DFT results

SnZn3Se2Te2 (Pm) / rev-vdW-DF2 / volume per atom: 24.1 Å^3/atom
InTe (P63/mmc) / PBEsol+D3 / volume per atom: 33.9 Å^3/atom; vs measured: InTe (Fm-3m): volume = 29.22 Å³/atom (diffraction)
hcp magnesium metal (P6<sub>3</sub>/mmc, hexagonal) / r2SCAN / volume per atom: 22.6 Å^3/atom; vs measured: volume = 23.79 Å³/atom (diffraction)
AgCu5Sn2 (Pm), +1.6% uniaxial strain along [001] / LDA / volume per atom: 14.2 Å^3/atom
wurtzite InSb (P63mc), started as wurtzite / r2SCAN+SOC / volume per atom: 35.2 Å^3/atom; vs measured: InSb (F-43m): volume = 33.85 Å³/atom (diffraction)
LaNi<sub>2</sub>Sn<sub>2</sub> (I4/mmm, tetragonal), pressurized to 4 GPa / MACE-MPA-0 (machine-learned potential) / volume per atom: 20.4 Å^3/atom
Ba2SrTi3O9 (P4mm), -0.8% biaxial strain in the (001) plane / PET-MAD-S 1.6 (machine-learned potential) / volume per atom: 12.5 Å^3/atom
Mo<sub>6</sub>InS<sub>8</sub> (R-3, rhombohedral), under biaxial strain of -0.75% in the (0001) plane / PET-OMat-S (machine-learned potential) / volume per atom: 18.7 Å^3/atom
LiFeP (P4/nmm) / PBEsol / volume per atom: 12.9 Å^3/atom
ordered Ba<sub>2</sub>NCl<sub>0.2</sub>Br<sub>0.8</sub> (R-3m, rhombohedral) / PET-OMAD-S (machine-learned potential) / volume per atom: 28.2 Å^3/atom
TiTaC<sub>2</sub> (R-3m, rhombohedral), under biaxial strain of -3% in the (0001) plane / PBEsol / volume per atom: 10.0 Å^3/atom
CuSbS<sub>2</sub> (copper antimony disulphide) (R-3m, rhombohedral) / PBEsol / volume per atom: 18.1 Å^3/atom; vs measured: CuSbS2 (Pnma): volume = 20.69 Å³/atom (diffraction)
Sn<sub>2</sub>CGe (Pm, monoclinic) / PW91 / volume per atom: 20.5 Å^3/atom
SrMnO<sub>3</sub> (strontium manganese trioxide) (P6<sub>3</sub>/mmc, hexagonal), magnetic moments reversed on every other (0001) plane / PBE / volume per atom: 12.5 Å^3/atom
VSi<sub>5</sub>C<sub>5</sub>Sn (Cm, monoclinic) / PBEsol / volume per atom: 11.9 Å^3/atom
Ti2Nb2Co5Ni (P4/mmm) / SevenNet-0 (machine-learned potential) / volume per atom: 13.3 Å^3/atom
GeSi<sub>2</sub> (Cm, monoclinic), pressurized to 4 GPa / Tersoff (force field) / volume per atom: 20.0 Å^3/atom
CaTiO<sub>2</sub>S (P4/mmm, tetragonal) / MACE-MPA-0 (machine-learned potential) / volume per atom: 14.8 Å^3/atom
HfZrTiN<sub>3</sub> (P3m1, trigonal) / MACE-MPA-0 (machine-learned potential) / volume per atom: 11.2 Å^3/atom
SnGe3Si2N8 (Pm), +1.6% uniaxial strain along [100] / PBEsol / volume per atom: 12.4 Å^3/atom
Ti<sub>2</sub>CO<sub>6</sub> (C222, orthorhombic) / PBE / volume per atom: 15.4 Å^3/atom
ilmenite-type manganese metastannate (R-3, rhombohedral) / PBE / volume per atom: 12.4 Å^3/atom; vs measured: volume = 12.02 Å³/atom (diffraction)
VNbO<sub>5</sub> (Pm, monoclinic) / PBEsol / volume per atom: 12.3 Å^3/atom
Nb2Mo2CAs3 (P3m1) / PBEsol / volume per atom: 14.8 Å^3/atom